Simulation summary

crystal & space group & case & functional & remark & result & expt. \\
\hline
trigonal AlYSi₂ & P3̄m1 & - & DFT (PBEsol) & without LO-TO splitting & highest Γ-point phonon frequency 396 cm^-1 & - \\
tetragonal Hg₃BeS₄ & I4̄2m & +1% biaxial strain parallel to (001) & DFT (PBEsol) & - & ΔE vs. the undeformed cell 0.884 meV/atom; average in-plane stress (tensile positive) 0.644 GPa & - \\
Ba2Mg2P2O & P63/mmc & - & r2SCAN meta-GGA & - & lowest zone-center optical phonon frequency (negative if imaginary) 49.14 cm^-1; average lattice thermal conductivity at 300 K 4.986 W/(m·K); κ_L perpendicular to c at 300 K 5.370 W/(m·K); c-axis lattice thermal conductivity at 300 K 4.218 W/(m·K); average lattice thermal conductivity of the isotopically pure crystal at 300 K 5.049 W/(m·K) & - \\
orthorhombic magnesium orthosilicate & Cmc2₁ & +2.4% biaxial strain parallel to (001) & SevenNet-l3i5 (machine-learned potential) & - & atomic volume 9.3 A^3/atom & unstrained Mg2SiO4 (Pnma): volume = 10.34 Å³/atom (diffraction) \\